First-principles data

## orthorhombic O2Zr (No. 29)
GGA-PBE results
remark: doubtful
heat of formation: -3.40 eV/atom
measured: O2Zr (monoclinic, P21/c): formation enthalpy = -261.5 kcal/mol (298 K)

## orthorhombic Hg2MgSeTe2 (No. 44)
GGA-PBEsol results
heat of formation: -0.44 eV/atom

## orthorhombic AlGaPSb (No. 25)
GGA-PBEsol results
heat of formation: -0.23 eV/atom

## monoclinic O4RuTi (No. 14)
r²SCAN results
remark: doubtful: it includes the strain energy of another functional's geometry
heat of formation: -2.04 eV/atom

## rhombohedral KNbO3 (No. 160)
GGA-PBE results
remark: doubtful: it includes the strain energy of another functional's geometry
heat of formation: -2.54 eV/atom
measured: KNbO3 (orthorhombic perovskite, Amm2): formation enthalpy = -1336 kJ/mol (powder, 298 K, oxide melt solution calorimetry with thermochemical cycle)

## monoclinic C3Nb4V2 (No. 12)
r²SCAN results
heat of formation: -0.55 eV/atom

## MnFeNi (P3m1)
PET-OMat-S (machine-learned potential) results
heat of formation: 0.04 eV/atom

## rock-salt TlCl (Fm-3m)
GGA-PBEsol results
heat of formation: -0.96 eV/atom
measured: TlCl (Pm-3m): formation enthalpy = -48.6 kcal/mol (298 K)